Computed values

c-HfO2
functional: PBE
static permittivity: 38.7
experiment: static permittivity 22 (single crystal, 298 K, stabilized with 15% yttria)

cubic perovskite SnPbO3 (Pm-3m)
functional: mBJ
calculated band gap: 2.29 eV
experiment: SnPbO3 (Fd-3m): band gap 2.8 eV (powder, UV-vis diffuse reflectance)

ReRu (P3m1)
functional: PET-OMat-S (machine-learned potential)
lowest optical phonon at the zone centre (negative if imaginary): 45.21 cm⁻¹

sphalerite (ZnS)
functional: HSE06
calculated band gap: 3.39 eV
experiment: band gap 3.8 eV (cubic, single crystal)